{"compound": "CuMnNaO4", "space_group": "C2/m", "method": "r2SCAN+U", "density [g/cm³]": 4.30}
{"compound": "norbergite-type BFe3O6", "method": "hybrid DFT (HSE06)", "net moment [μB per atom]": 0.00}
{"compound": "MgAlB2", "space_group": "R3m", "method": "DFT (r2SCAN)", "volume [Å³ per atom]": 11.4}
{"compound": "As3MoNa3Rh2", "space_group": "P21/m", "method": "DFT (PBEsol)", "density [g/cm³]": 5.75, "states at Fermi level [per eV per atom]": 0.33}
{"compound": "NaSc(CN2)2", "space_group": "Pbcn", "method": "HSE06, on the structure from r2SCAN, of the electrons alone, at long wavelengths", "refractive index in HSE06": 1.926, "birefringence in HSE06": 0.571}
{"compound": "CsNbCl6", "space_group": "P-31c", "method": "DFT (PBE)", "volume [Å³ per atom]": 41.5}
{"compound": "CaCu5-type Co5La", "space_group": "P6/mmm", "method": "DFT (r2SCAN)", "largest atomic moment [μB]": 1.87, "size of the spin polarisation at Fermi level [%]": 60, "expt.": "ordered moment = 1.6 μB (for Co, 293 K, time-of-flight neutron powder diffraction)"}
{"compound": "C7Ni2Os2Ta9", "space_group": "I4/mmm", "method": "DFT (r2SCAN)", "density [g/cm³]": 15.24, "energy above competing phases [meV/atom]": 6, "cohesive energy [eV/atom]": 8.11, "states at Fermi level [per eV per atom]": 0.29}